Computed values

ordered InSe0.75S0.25 [P3m1, #156] | MACE-MPA-0+D3(BJ) (machine-learned potential) | elastic constant C44: 9.81 GPa | Poisson's ratio (Hill average): 0.286
B2Al5P2As5 [R3m, #160] | PET-MAD-S 1.6 (machine-learned potential) | shear modulus (Hill average): 52.34 GPa | Young's modulus (Hill average): 129.8 GPa | elastic constant C11: 151.4 GPa | elastic constant C12: 45.45 GPa | elastic constant C13: 41.06 GPa | elastic constant C33: 192.6 GPa
In3Cu5O4 [C2/m, #12], at a pressure of 5 GPa | PBE (remark: doubtful) | lattice constant c: 7.309 Å
NbTa5IrPt [Pmm2] | LAK | density of states within about 0.2 eV of the Fermi level: 0.689 states/eV per atom
chromium(III) telluride [R-3, #148] | LDA | volume: 21.9 Å³ per atom [lab value: Cr2Te3 (P-31c): volume 24.27 Å³/atom (diffraction)]
LaY4P5 [R-3m] | HSEsol | calculated band gap: 0.00 eV
Au4In7Bi [Amm2, #38], +1.6% (100) biaxial strain | PBE | longest distance from In to its first shell of neighbours: 3.448 Å | strain normal to the (100) plane: -1.554 %
hexagonal diamond silicon | B3PW91 | calculated smallest direct gap: 2.192 eV [lab value: Si (Fd-3m): smallest direct gap 3.4 eV (298 K, at Γ)]
NbCl2Br2 [Cm, #8], at a pressure of 3 GPa | PBE+D3(BJ) | volume: 23.7 Å³ per atom
La2YLuO6 [Pm], +1.6% biaxial strain in the (100) plane, other dimensions held | PBE (remark: doubtful) | hole mass (harmonic mean over directions): 5.705 m_e
ordered Ge0.5Sn0.5SSe, 2D sheet, +1.2% in-plane biaxial strain | HSE06 | electron affinity: 5.40 eV
GeBi2Te4 [I-4m2] | PBEsol | volume: 32.3 Å³ per atom [lab value: GeBi2Te4 (R-3m): volume 29.61 Å³/atom (diffraction)]